Calculated properties

We ran LDA on lithium oxide (Li₂O) (#224) and found that its cell volume per atom is 11 Å^3/atom. When Li2O (Fm-3m) is measured, the volume is 8.18 Å³/atom (diffraction).
We ran PET-OMAD-S (machine-learned potential) on intermetallic AuScZn₂ (#225) and found that its cell volume per atom is 16 Å^3/atom.
We ran GGA-PBE on intermetallic Zr₄Al₃ (#191) (-1.2% equibiaxial strain in (0001)) and found that its cell volume per atom is 19 Å^3/atom.
When iridium platinum nickel silicide (Ir₂PtNiSi₄) (#6) is calculated with GGA-PBEsol, the cell volume per atom is 14 Å^3/atom.
We ran GGA-PBEsol on intermetallic ThRh₂ (#194) (under an applied pressure of 4.5 GPa) and found that its cell volume per atom is 18 Å^3/atom. As measured, ThRh2 (P63/mmc) at ambient pressure has a volume of 18.09 Å³/atom (diffraction).
We ran GGA-PBEsol on Ba2ZrPbO6 (P4/mmm) and found that its cell volume per atom is 15 Å^3/atom.
When hafnium tin selenide (HfSnSe₄) (#10) is calculated with PBE+D3(BJ), the cell volume per atom is 25 Å^3/atom.
We ran PET-OMat-S (machine-learned potential) on tungsten molybdenum nitride (WMoN₂) (#25) and found that its cell volume per atom is 10 Å^3/atom.
We ran GGA-PBE on magnesium chromium oxide (MgCrO₃) (#221) and found that its cell volume per atom is 10 Å^3/atom.
We ran LDA on B5 Ga1 N5 P1 (#156) and found that its cell volume per atom is 10 Å^3/atom.
When As1 Ga2 In2 Sb3 (#8) is calculated with GGA-PBEsol, the cell volume per atom is 30 Å^3/atom.
When tin carbide (SnC) (#186) is calculated with GGA-PBE, the cell volume per atom is 16 Å^3/atom.